1. Rb2TeO2F4 (space group I4/m), -2.25% uniaxial strain along [100]: r2SCAN meta-GGA reflectance at 589 nm 4.575 %, refractive index at 589 nm 1.544, extinction coefficient at 589 nm 0.000, refractive index at 193 nm 1.891
2. tetragonal La3 Mg4 Sr1 (space group P4/mmm): DFT (PBEsol) density 4.028 g/cm³, mean distance to the nearest neighbour 3.411 Å, lattice constant a 5.596 Å, lattice constant c 7.918 Å, mean distance from the La site to its 8 nearest neighbours 3.417 Å
3. L12-ordered Fe3Pt: DFT (PBEsol) volume 12 Å³ per atom; vs experiment: volume = 14.49 Å³/atom (diffraction)
4. monoclinic Cl1 K2 N2 (space group C2/m): SCAN density of states within about 0.2 eV of the Fermi level 0.525 states/eV per atom
5. orthorhombic Ag2 Co5 Cu1 (space group Cmmm): r2SCAN meta-GGA formation energy 0.3 eV per atom
6. trigonal Mg2 Sb2 Zn1 (space group P3m1): DFT-LDA density of states within about 0.2 eV of the Fermi level 0.122 states/eV per atom
7. cubic Ag1 Zn1 (space group Fd-3m): vdW-DF3-opt2 density of states within about 0.2 eV of the Fermi level 0.277 states/eV per atom
8. monoclinic Co3 Ir1 (space group C2/m): vdW-DF-C09 volume 11 Å³ per atom
9. tetragonal As2 Ba1 Ca1 Mn1 O2 Zn2 (space group I4mm): r2SCAN meta-GGA magnetic moment 0.5 μB per atom
10. tetragonal Ca1 Mo2 O8 Sr1 (space group I-4): HSE06 hybrid DFT calculated smallest direct gap 5.033 eV, median energy of the optical transitions 9.275 eV
11. MnAl (space group Pm-3m): LAK magnetic moment 1.7 μB per atom
12. tetragonal K2 Mg1 Se4 Si1 (space group I-42m): r2SCAN meta-GGA (remark: doubtful: the cell is unstable against strain in DFT) elastic constant C11 33.58 GPa, elastic constant C12 30.09 GPa, elastic constant C13 20.40 GPa, elastic constant C33 66.62 GPa, elastic constant C44 -19.95 GPa
13. tetragonal Co1 Fe2 Ge1 (space group P4/mmm): DFT (PBEsol) formation energy -0.1 eV per atom
14. CuGa4AlTe8 (space group P-42m), +3% uniaxial strain along [001]: DFT (PBEsol) volume 30 Å³ per atom
15. trigonal Al1 Bi2 In5 P4 (space group P3m1): SevenNet-l3i5 (machine-learned potential) volume 29 Å³ per atom
16. MnNiAl2 (space group P4/mmm): HSE12 magnetic moment 1.0 μB per atom; vs experiment: Ni0.5Mn0.5Al (alloy, Pm-3m): saturation moment per atom = 0.385 μB (4 K, vibrating sample magnetometry)